Computed values

WMoAsPBr₂ (space group P3m1, trigonal), 1 + 1 superlattice
functional: r2SCAN+D3(BJ)
electron band mass: 0.52 m₀

PdPt2NiSiGe (space group P3m1), 3 + 3 superlattice
functional: r²SCAN
calculated density: 12.39 g cm⁻³
average nearest-neighbor distance: 2.417 Å
a-axis length: 3.955 Å
c-axis length: 19.47 Å
average bond length from Ge to its 7 closest atoms: 2.461 Å
average bond length from Si to its 7 closest atoms: 2.427 Å

AgAuIn₄ (space group P4/mbm, tetragonal), 2 + 2 superlattice
functional: vdW-DF-cx
remark: doubtful
DOS within ~0.4 eV of EF: 0.351 states/eV per atom

W2IrPt (space group Pmm2), 1 + 1 superlattice
functional: r²SCAN
average bond length from Ir to its 12 closest atoms: 2.776 Å

Zr2TaAu (space group P4/mmm)
functional: r²SCAN
enthalpy of formation: -0.27 eV atom⁻¹

BaHI (space group P4/nmm, tetragonal)
functional: WC
remark: doubtful: it includes the strain energy of another functional's geometry
enthalpy of formation: -1.36 eV atom⁻¹

ordered ZrIr₂Sn₀.₅Si₀.₅ (space group C2/m, monoclinic), 2 + 2 superlattice
functional: vdW-DF-cx
DOS within ~0.4 eV of EF: 0.547 states/eV per atom

Mg₅Y (space group Cmmm, orthorhombic)
functional: GGA-PBEsol
average volume per atom: 24.0 Å3/atom

NiIr₂Si₂ (space group P3̄m1, trigonal)
functional: OFR2
average volume per atom: 13.4 Å3/atom

ScNiGa (space group Imma)
functional: r²SCAN
calculated density: 6.388 g cm⁻³
average nearest-neighbor distance: 2.613 Å
a-axis length: 5.084 Å
lattice parameter b: 5.127 Å
c-axis length: 6.916 Å
average bond length from Ni to its 12 closest atoms: 2.732 Å

PdTeSe (space group P3̄m1, trigonal), 2 + 2 superlattice
functional: r2SCAN+D3(BJ)+SOC
DOS within ~0.4 eV of EF: 0.429 states/eV per atom

YLu (space group P3̄m1, trigonal), 2 + 2 superlattice
functional: GGA-PBEsol
DOS within ~0.4 eV of EF: 1.552 states/eV per atom

CdCN₂ (space group R3̄m, rhombohedral)
functional: r²SCAN
optical absorption threshold at 10 per micron: 4.375 eV
power reflection coefficient at 589 nm: 13.30 %
index of refraction at 589 nm: 2.148
k at 589 nm: 0.000
index of refraction at 193 nm: 1.927
k at 193 nm: 1.215

MnRuP₄ (space group P2/m, monoclinic)
functional: GGA-PBEsol
average volume per atom: 13.6 Å3/atom

Ag₃Sn (space group I4/mmm, tetragonal)
functional: PET-OMat-S (machine-learned potential)
enthalpy of formation: -0.01 eV atom⁻¹
experimental value: Ag3Sn (Pmmn): formation enthalpy = -18.8 kJ/mol (extrapolated from measurements at 327 to 427 K, at 298 K, by electromotive force measurements)

EuLiTeF (space group P4/nmm, tetragonal)
functional: SevenNet-0 (machine-learned potential)
average volume per atom: 21.5 Å3/atom

ordered Hf₀.₅Zr₀.₅Ni₂Si₂ (space group Cmmm, orthorhombic), 1 + 1 superlattice
functional: LAK
remark: doubtful: it includes the strain energy of another functional's geometry
enthalpy of formation: -0.70 eV atom⁻¹

ordered ZrSnS₂Se₁.₅Te₀.₅ (space group P3m1, trigonal), 4 + 4 superlattice
functional: OFR2
DOS within ~0.4 eV of EF: 0.180 states/eV per atom

CuAl2-type Mo₂B
functional: r2SCAN+SOC
enthalpy of formation: -0.33 eV atom⁻¹
experimental value: formation enthalpy = -25.5 kcal/mol (298 K)

purple plague (AuAl₂) (space group Fm3̄m, cubic)
functional: WC
VRH Poisson's ratio: 0.341
longitudinal sound velocity vl (polycrystalline): 4.589 km/s
polycrystalline transverse sound velocity: 2.257 km/s
Debye temperature ΘD from the average sound velocity: 285.9 K
experimental value: Debye temperature = 297 K (CaF2 type, calorimetric, from 1.4-4.2 K heat capacity, low-temperature calorimetry)

Zr₂CdC (space group Cmcm, orthorhombic)
functional: GGA-PBEsol
average volume per atom: 17.2 Å3/atom

MnFeCo (space group Cmme, orthorhombic), 2 + 2 superlattice
functional: MEAM (force field)
modulus of rigidity (Hill average): 57.44 GPa
Hill-averaged Young's modulus: 155.5 GPa
VRH Poisson's ratio: 0.353
longitudinal sound velocity vl (polycrystalline): 5.593 km/s
polycrystalline transverse sound velocity: 2.664 km/s
Debye temperature ΘD from the average sound velocity: 394.0 K

ordered Hf₀.₅Zr₀.₅Nb₂N (space group P4mm, tetragonal), 1 + 1 superlattice
functional: PET-OMAD-S (machine-learned potential)
modulus of rigidity (Hill average): 56.32 GPa
Hill-averaged Young's modulus: 152.8 GPa
frequency of the highest optical mode at Γ in the computed cell: 518.5 1/cm
VRH Poisson's ratio: 0.356
longitudinal sound velocity vl (polycrystalline): 5.187 km/s
polycrystalline transverse sound velocity: 2.451 km/s

Mo₂Ni₃Pt₃ (space group R3̄m, rhombohedral), 2 + 2 superlattice
functional: rev-vdW-DF2
DOS within ~0.4 eV of EF: 1.321 states/eV per atom